DFT results

Crystal, Symmetry, Case, Theory, Remark, Result, experiment
Ga₂MoTi₂, P4/mbm, "Zn incorporated on the Ga sublattice (ZnGa), site fraction 1/12", r2SCAN, -, ΔE_sub 1.1 eV, -
InMg₇, C2/m, "neutral antisite In on the Mg sublattice (InMg) (next to 12 Mg), calculated in a cell of 32 atoms", r2SCAN, -, electronic density of states near the Fermi level (within about 0.4 eV) 0.388 states/eV per atom, -
Ni3Si, Pm-3m, "Li substituting for Ni, 1 in 24", r2SCAN+rVV10, -, electronic density of states near the Fermi level (within about 0.4 eV) 0.504 states/eV per atom, -
Al₂Au₄Sr₃, C2/m, "Ag incorporated on the Au sublattice (AgAu) (3-fold site), site fraction 1/12", AM05, -, electronic density of states near the Fermi level (within about 0.4 eV) 0.538 states/eV per atom, -
SnCs₂BrCl₃I₂, Fmm2, -, SCAN+rVV10, doubtful: it includes the strain energy of another functional's geometry, ΔEf -1.6 eV per atom, -
Th₄PNAs₂O₂, Pm, -, HSE06, -, electron effective mass m* 0.58 m_0, -
Al₂Ru(001), I4/mmm, 8.4 Å thin film, r2SCAN, -, calculated band-gap energy 0.0 eV, "bulk Al2Ru (Fddd): band gap = 0.3 eV (polycrystal, 95% dense, Arrhenius fit of resistivity above 500 K)"
PbIn₂F₄, I4/mmm, "two-dimensional (2D) nanosheet, layer count 4", rev-vdW-DF2, -, VBM depth below vacuum 4.8 eV, -
TlHClBr, Cm, "(010) surface, 7.5 Å film", HISS, -, calculated band-gap energy 4.5 eV, -
B2 AlRu, Pm3̄m, "Li incorporated on the Al sublattice (LiAl), site fraction 1/16", r2SCAN, -, ΔE_sub 2.7 eV, -
Al₂Fe₅, R3̄m, -, HSEsol, -, electronic density of states near the Fermi level (within about 0.2 eV) 0.357 states/eV per atom; degree of spin polarisation around EF -33.40 %; largest local magnetic moment (spin contribution) 2.895 Bohr magnetons, -
La2Ru2SnSi, P4mm, -, PBEsol+DMFT, -, long-time d-shell moment in the paramagnet (maximum over sites) 0.090 Bohr magnetons; largest instantaneous d-electron local moment 1.464 Bohr magnetons; ratio of the quasiparticle effective mass to the band mass 1.056, -
CoSeBr, Pmmn, "sheet, 1 layer", TASK, -, net magnetization 0.0 μB per atom, -
CuCo₇, Fm3̄m, "Zn incorporated on the Cu sublattice (ZnCu), site fraction 1/4", r2SCAN, -, electronic density of states near the Fermi level (within about 0.4 eV) 0.889 states/eV per atom; degree of spin polarisation around EF -70.21 %; total spin moment per cell 51.34 Bohr magnetons; largest local magnetic moment (spin contribution) 1.919 Bohr magnetons, -
GaAlSb2, Pmm2, "Pb substituting for Ga (site 3 of 3), 1 in 6", r2SCAN, -, unit-cell parameter a 4.416 Å; lattice parameter b 4.403 Å; unit-cell edge length c 18.63 Å; average of the 4 shortest interatomic distances from the doping site 2.935 Å; relative change in volume per atom 3.473 %, -
SrCaRh2Ge2, P4mm, "Sc substituting for Ca, 1 in 4", PBEsol, -, electronic density of states near the Fermi level (within about 0.4 eV) 0.567 states/eV per atom, -
Cu₇Ge, Fm3̄m, "Bi incorporated on the Ge sublattice (BiGe), site fraction 1/4", PBEsol, doubtful, ΔE_sub 1.7 eV, -
AlY₃N₄, Pm3̄m, -, r2SCAN, doubtful: the cell and its end members may not have kept one structure, mixing enthalpy with respect to Fm3̄m YN and Fm3̄m AlN 327.7 meV per atom, -
Sr2CoZnO2Se2, Cm, "neutral O interstitial, 32-atom cell", r2SCAN, -, total spin moment per cell 0.000 Bohr magnetons; largest local magnetic moment (spin contribution) 2.305 Bohr magnetons, -
WTaSe₄, P6̄m2, "neutral interstitial F (Fᵢ), 24-atom cell, chemical potentials of the pure elements", rev-vdW-DF2, -, ΔEf -1.1 eV, -
Ge₂N₂S, Cmc2₁, -, PBEsol, doubtful, reciprocal of the direction-averaged inverse hole effective mass 0.961 m_0, -
Sn₃Cu₂Au(112̄0), R3̄, 3.6 Å thin film, PBEsol, -, electronic density of states near the Fermi level (within about 0.2 eV) 0.634 states/eV per atom, -
Cu₄Au(110), I4/mmm, 7.7 Å thin film, PBEsol, -, electronic density of states near the Fermi level (within about 0.2 eV) 0.312 states/eV per atom, -
Al₆Ga₂As₅Sb₃, Cm, "neutral Ga vacancy (VGa) (next to 2 As and 2 Sb), 32-atom cell, chemical potentials of the pure elements", LDA, doubtful: it includes the strain energy of another functional's geometry, ΔEf 2.8 eV, -
Al₄CuAg₂(010), Imm2, 7.7 Å thin film, r2SCAN, "doubtful: the cells may differ in a second way, such as a distortion that only some of them made, so their differences needn't come from the stated change", surface energy per unit area 1.1 J/m2, -
Mn2Au9Ag, P4/mmm, "neutral H interstitial, 24-atom cell, from the pure elements", r2SCAN, not the ground state, ΔEf 1.0 eV, -
Mo₃ZrS₇Cl, P1, small pair separation, r2SCAN-L, -, electronic density of states near the Fermi level (within about 0.4 eV) 0.182 states/eV per atom, -
AuRhMn₂Sb₂, P4̄m2, -, LDA, doubtful, electronic density of states near the Fermi level (within about 0.4 eV) 0.308 states/eV per atom, -
TiRhCu2, P4/mmm, "neutral Rh-on-Ti antisite, 32-atom cell, from the pure elements", r2SCAN, -, ΔEf 1.0 eV, -
TiMg₂O₄, P4₁22, "Bi incorporated on the Mg sublattice (BiMg) (6-fold site), site fraction 1/8", r2SCAN, -, total spin moment per cell 0.999 Bohr magnetons; largest local magnetic moment (spin contribution) 0.717 Bohr magnetons, -
PbCdSe2, R3m, "neutral Cd vacancy, 28-atom cell, from the pure elements", SCAN+rVV10, doubtful, ΔEf 3.0 eV, -
Ni4ZnO5, Immm, "(001) surface, 21.9 Å film", vdW-DF, not the ground state, electronic density of states near the Fermi level (within about 0.2 eV) 0.429 states/eV per atom; degree of spin polarisation around EF 1.50 %; largest local magnetic moment (spin contribution) 1.532 Bohr magnetons, -